Computed values

At the OFR2 level, ScAg2Al3 (P6/mmm) shows a computed band gap of 0.00 eV.

According to r2SCAN, the (100) Ti2CoIn surface (C2/m) (12.3 Å slab) has a density of states within about 0.2 eV of the Fermi level of 0.817 states/eV per atom.

According to PET-MAD-S 1.6 (machine-learned potential), ZnCdSn2Sb4 (I-4) has a formation energy of -0.10 eV/atom.

According to r2SCAN, a (110) film of Ti3TaNb (about 10 Å thick (on the ordered crystal's own axes)) has a density of states within about 0.2 eV of the Fermi level of 1.506 states/eV per atom.

According to PBEsol, the (010) In2AlBSb4 surface (Cm) (10.7 Å slab) has a surface energy of 0.35 J/m2.

According to PBEsol, an isolated sheet of In3GaTeSe3 has a computed band gap of 1.34 eV.

At the MACE-MPA-0 (machine-learned potential) level, the (110) SrSn2Te3 surface (Pmc21) (4.0 Å slab) shows a surface energy of 0.19 J/m2.

According to optB88-vdW, an isolated sheet of PtSe2 (R-3m) (5-layer) has a computed band gap of 0.27 eV. In experiments on PtSe2 (1T bilayer, P-3m1), the band gap is 0.62 eV (few layers, film, 2 layers, scanning tunneling spectroscopy).

At the r2SCAN+rVV10 level, iron substituting for phosphorus in AgCu2PS4 (Pmn21) (1 of 4 replaced) shows a net spin moment of the cell of 3 μB and a largest spin moment on one atom of 3.154 μB.

At the vdW-DF-cx level, Co2AgCu (R3m) shows a net magnetic moment of 0.82 μB/atom.

At the r2SCAN level, TaWC2 (P-6m2) shows a density of states within about 0.2 eV of the Fermi level of 0.416 states/eV per atom.

According to PBEsol, the (110) Mg2Ga2Al3 surface (C2/m) (11.2 Å slab) has a surface energy of 0.99 J/m2.

At the PET-MAD-S 1.6 (machine-learned potential) level, FrPbSb (C2/m) shows a bulk modulus of 13 GPa.

At the r2SCAN+D3(BJ) level, the (10-10) surface of Mg3CuAl3Ge2 (P-62m) (11.6 Å film) shows a surface energy of 1.07 J/m2.

At the rVV10 level, NbWMo2Se8 (Cm) shows a density of states within about 0.4 eV of the Fermi level of 0.370 states/eV per atom.

According to HSE06, lead substituting for aluminum (site 2 of 2) in ordered LaIn0.2Al0.8 (P4/mmm) (1 of 16 replaced) has a substitution energy of -0.32 eV.

According to AM05, the (100) surface of ZrRhPdAl (I-4m2) (6.2 Å film) has a work function of 3.56 eV.

At the HSE06 level, the (110) MgNbOsGa surface (F-43m) (11.0 Å slab) shows a computed band gap of 0.00 eV.

At the r2SCAN level, Ge substituting for Si in Ba2Ga3Si (Fmmm) (1 in 4) shows a density of states within about 0.4 eV of the Fermi level of 0.415 states/eV per atom.

According to r2SCAN, gallium substituting for tin (next to 3 S and 3 Se) in Pb3Sn3S4Se2 (P-1) (1 of 9 replaced) has a computed gap between filled and empty levels of 0.000 eV.

At the HSE06 level, the (100) NbWMo2 surface (Immm) (11.1 Å slab) shows a work function of 3.97 eV.

According to CAM-B3LYP, Cs2MgCrH6 (P-3m1) (remark: doubtful) has a computed widest gap near the Fermi level of 5.495 eV.

According to r2SCAN+SOC, La2PdIn2 (C2/m) has a density of states within about 0.2 eV of the Fermi level of 0.707 states/eV per atom.

According to AM05, In substituting for Ti in AgMnTiS4 (Imma) (1 in 4) (remark: doubtful: it includes the strain energy of another functional's geometry) has a substitution energy of 2.50 eV.

According to PBEsol, the (100) In3GaAs2Sb2 surface (C2/m) (13.4 Å slab) has a mean distance to the nearest neighbour of 2.700 Å, a distance between the film's outermost nuclei of 12.45 Å and a shortest distance between two atoms of 2.571 Å.

According to MACE-MPA-0 (machine-learned potential), the (100) surface of YPt3As (I4mm) (8.0 Å film) has a surface energy of 1.14 J/m2.

According to PBEsol, SrMg5P4 (P-3m1) has a formation energy of -0.81 eV/atom.

According to r2SCAN, the (11-20) Ti2PdN surface (P63/mmc) (5.9 Å slab) has a work function of 3.43 eV.

According to HSEsol, CsRbHOCl (Cm) has a computed band gap of 4.60 eV.

At the r2SCAN+rVV10 level, NiCo2Ge2 (P-6m2) (remark: not the ground state) shows a volume of 12.7 Å³/atom.

At the HSE06 level, TiTa2Ru5Al2 (P4/mmm) shows a formation energy of -0.87 eV/atom.

At the LDA level, the (10-10) MgNi4Ga3 surface (R-3m) (5.9 Å slab) shows a density of states within about 0.2 eV of the Fermi level of 0.602 states/eV per atom.